Simulation summary

Task: estimate the DFT-r2SCAN result for barium lanthanum tantalum oxide (Ba2LaTaO6) (space group #148).
Answer: atomic volume 16.2 Å^3/atom

Q: What does DFT-PBEsol give for ThFe2 (space group Fd-3m) (at 3 GPa)?
A: The atomic volume is 15.4 Å^3/atom.
Measurements on ThFe2 (I4/mmm) at ambient pressure find a volume of 26.69 Å³/atom (diffraction).

Q: What does PET-OMAD-S (machine-learned potential) give for Li13Sn5 (space group P-3m1) (-1.6% uniaxial strain along [1-100])?
A: The atomic volume is 17.3 Å^3/atom.
Measurements on unstrained Li13Sn5 (P-3m1) find a volume of 18.20 Å³/atom (diffraction).

Q: What does DFT-r2SCAN give for CaGeO3 perovskite (space group #62)?
A: The atomic volume is 10.4 Å^3/atom.
Measurements on it find a volume of 10.32 Å³/atom (diffraction).

Q: What does DFT (LDA) give for Fe2CoNi intermetallic (space group #47) ((001)-plane biaxial strain: +2%)?
A: The atomic volume is 10.3 Å^3/atom.

Task: estimate the DFT-PBEsol result for t-ZrO2 (under uniaxial strain of -2% in the [110] direction).
Answer: atomic volume 11.0 Å^3/atom
As measured, unstrained ZrO2 (P42/nmc) has a volume of 11.16 Å³/atom (diffraction).

Q: What does PET-MAD-S 1.6 (machine-learned potential) give for AuSbAsBr (space group #156) (external pressure of 2 GPa)?
A: The atomic volume is 23.6 Å^3/atom.

Task: estimate the PET-MAD-S 1.6 (machine-learned potential) result for nickel silicide (NiSi2) (space group #225) ((001)-plane biaxial strain: -1.5%).
Answer: atomic volume 12.7 Å^3/atom
Measurements on unstrained NiSi2 (Fm-3m) find a volume of 13.17 Å³/atom (diffraction).